Computed values

GGA-PBE predicts that ordered Hf$_{0.5}$Zr$_{0.5}$O$_2$ (I4$_1$/a, #88) has a calculated E$_{gap}$ of 4.40 eV.
rVV10 gives Ge2As2Te5 (P-3m1) (+2.4% biaxial strain in the (0001) plane, other dimensions held) a calculated E$_{gap}$ of 0.27 eV.
PBE0@PBE predicts that Pb$_4$Ta$_2$O$_9$ (P$\bar{3}$m1, #164) has a calculated E$_{gap}$ of 4.13 eV.
PBE0 gives ordered Ge$_{0.25}$Si$_{0.75}$O$_2$ (P312, #149) (P312 site ordering, fraction of unlike pairs = 50%) a calculated E$_{gap}$ of 7.38 eV.
PBEsol+D3(BJ) predicts that BaH2 (Pnma) has a calculated E$_{gap}$ of 2.48 eV.
HSE06@PBE predicts that berlinite aluminum phosphate (strained +1.2% in shear between [1$\bar{1}$00] and [11$\bar{2}$0]) has a calculated E$_{gap}$ of 7.46 eV. Experimentally, unstrained AlPO4 (phase not stated) has an optical gap of 8.1 eV.
HSE06@PBE predicts that CdSnGe$_2$O$_7$ (C2, #5) ((001) plane strained biaxially by -1.6%) has a calculated E$_{gap}$ of 3.69 eV.
PBE+D3 predicts that B6N5P (Cm) has a calculated E$_{gap}$ of 0.00 eV.
r²SCAN gives Ga$_2$NP (P3m1, #156) (+1.2% [0001] uniaxial strain) a calculated E$_{gap}$ of 0.00 eV.
DFT-LDA gives ordered Na$_{0.5}$Li$_{0.5}$CuTe (P$\bar{3}$m1, #164) a calculated E$_{gap}$ of 0.65 eV.
HSE predicts that K$_5$AgSe$_3$ (P$\bar{6}$2m, #189) has a calculated E$_{gap}$ of 1.93 eV.
HSE06@PBE predicts that ordered W$_{0.5}$Mo$_{0.5}$SSe (Pm, #6) (under biaxial strain of +3% in the (001) plane, other dimensions fixed) has a calculated E$_{gap}$ of 0.98 eV. Experimentally, W0.5Mo0.5SSe (alloy, P63/mmc) has an optical gap of 1.74 eV (nanostructure, UV-Vis absorbance).
revPBE predicts that vacancy-ordered double perovskite Cs2PdCl6 (Fm-3m) has a calculated E$_{gap}$ of 1.50 eV.
GGA-PBE gives PbSi$_5$Ge$_6$ (P3m1, #156) a calculated E$_{gap}$ of 0.00 eV.
GGA-PBE gives Pd$_2$Ni$_3$ (C2/m, #12) (spin polarisation off) a calculated E$_{gap}$ of 0.00 eV.
r²SCAN predicts that ordered Ga$_{2.5}$In$_{0.5}$N$_2$As (P3m1, #156) has a calculated E$_{gap}$ of 0.00 eV.